Formula	Symmetry	System	Functional	Remark	Result	experiment
trigonal Mo3SnS6Te2	P3m1	-	rVV10	-	E_form -0.5 eV atom⁻¹	-
tetragonal intermetallic Ta2WAl	P4/mmm	-	r²SCAN	-	density of electronic states g(E) within roughly 0.2 eV on either side of the Fermi level 0.497 states/eV per atom; average Fermi velocity 3.868 10⁵ m/s; intraband plasma frequency ωp (isotropic average) 3.582 eV; ħω_p,ab 3.969 eV; ħω_p,c 2.644 eV; ρ0λ averaged over transport directions 17.97 10⁻¹⁶ Ω m²	-
monoclinic lutetium aluminum niobium oxide LuAlNb2O8	Cm	-	GGA-PBEsol	-	E_form -3.0 eV atom⁻¹	-
orthorhombic strontium iron oxide Sr3Fe2O5	Immm	at 6 GPa	SevenNet-l3i5 (machine-learned potential)	without LO-TO splitting	maximum zone-center phonon frequency (no LO-TO splitting) 501 1/cm	-
Ta4CuAg3Al4	P2/m	-	HSEsol	-	theoretical band-gap energy 0.0 eV	-
orthorhombic Al2SSe2	Imm2	-	r2SCAN+D4	-	hole effective mass mh* harmonically averaged over directions 1.227 m_0	-
zircon scandium vanadate	-	-	r²SCAN	-	crystal density 3.748 g/cm^3; average nearest-neighbor distance ⟨dNN⟩ 1.778 Å; a-axis lattice constant 6.798 Å; c-axis length 6.132 Å; average nearest-neighbor distance around Sc (CN = 8) 2.251 Å	density 3600 kg/m³, a = 6.8, c = 6.153 Å (powder X-ray diffraction)
Ba2Sr3CaO6	C2/m	-	r²SCAN	-	E_form -2.9 eV atom⁻¹	-
rhombohedral Sn5SSe3Te	R3m	-	r2SCAN+SOC	-	theoretical band-gap energy 0.2 eV	-
hexagonal Na2Rb4AsP	P-6m2	-	HSE	-	lowest optical phonon frequency at Γ (imaginary shown as negative) 47.32 1/cm	-
rutile-type zirconia	-	-	GW (G₀W₀@r2SCAN)	-	theoretical band-gap energy 5.3 eV	ZrO2 (phase not stated): band gap 5.8 eV (gate oxide)
tetragonal intermetallic MoRuHg	I4mm	in the unit cell of MoRuAu	HSE	without LO-TO splitting	maximum zone-center phonon frequency (no LO-TO splitting) 254 1/cm	-
rhombohedral zirconium molybdenum carbide ZrMoC2	R3m	-	CHGNet 0.3.0 (machine-learned potential)	without LO-TO splitting	maximum zone-center phonon frequency (no LO-TO splitting) 619 1/cm	-
tetragonal barium gold aluminum germanide BaAuAl2Ge	I4mm	-	rev-vdW-DF2	doubtful: it includes the strain energy of another functional's geometry	E_form -0.6 eV atom⁻¹	-
tetragonal intermetallic LaAuZnAl2	I-4m2	-	PET-MAD-S 1.6 (machine-learned potential)	-	lowest optical phonon frequency at Γ (imaginary shown as negative) 58.57 1/cm	-
cubic carbon	Fd-3m	+1.2% axial strain in the [111] direction	HSE06+BSE	-	n_BSE(589 nm) 2.509	unstrained C (diamond, Fd-3m): refractive index 2.42 (visible light)
LaC3O6H3	R3m	-	r²SCAN	without LO-TO splitting	maximum zone-center phonon frequency (no LO-TO splitting) 3023 1/cm	-
K2YRuO6	Fm-3m	-	GGA-PBEsol	-	E_form -1.9 eV atom⁻¹	-
orthorhombic gallium aluminum antimonide GaAlSb2	Pmm2	-	HSE	-	theoretical direct gap Eg,dir 1.345 eV	-
tetragonal In7P2As2Sb3	I-4m2	-	r²SCAN	-	theoretical band-gap energy 0.0 eV	-
tetragonal molybdenum ruthenium silicide MoRu3Si2	P4/mmm	-	SG4	-	density of electronic states g(E) within roughly 0.2 eV on either side of the Fermi level 0.418 states/eV per atom	-
orthorhombic InAgSTe	I212121	-	GGA-PBEsol	-	E_form -0.3 eV atom⁻¹	-
PtAu3	C2/m	-	HISS	-	lowest optical phonon frequency at Γ (imaginary shown as negative) 64.79 1/cm	-
monoclinic Mo3S2SeTe3	Cm	at 6 GPa	HISS	-	theoretical band-gap energy 0.8 eV	-
tetragonal intermetallic WMo2Pt	P42/mmc	-	r2SCAN+D3(BJ)-ATM+SOC	doubtful: it includes the strain energy of another functional's geometry	E_form -0.1 eV atom⁻¹	-
rhombohedral Ge4SnSSe4	R3m	-	r²SCAN	-	average volume per atom 24 Å³ per atom	-
cubic W6SiAs	Pm-3	-	GGA-PBEsol	-	E_form 0.1 eV atom⁻¹	-
tetragonal lead titanate	-	-	SCAN+rVV10	-	average volume per atom 13 Å³ per atom	volume 12.68 Å³/atom (298 K, diffraction)
tetragonal Rh2LaB2O	I4/mmm	strained +4.5% in shear between [110] and [001]	HSE	-	density of electronic states g(E) within roughly 0.2 eV on either side of the Fermi level 0.278 states/eV per atom; energy relative to the unstrained structure 7.399 meV/atom; shear stress 4.306 GPa	-
orthorhombic intermetallic Au4PdSn3	Pmm2	-	GGA-PBEsol	-	average volume per atom 21 Å³ per atom	-
AsSI	P3m1	on the lattice of SbSI	MN12-L	-	theoretical direct gap Eg,dir 1.935 eV	-
monoclinic GaAlIn4P2As4	Cm	-	r²SCAN	-	average volume per atom 26 Å³ per atom	-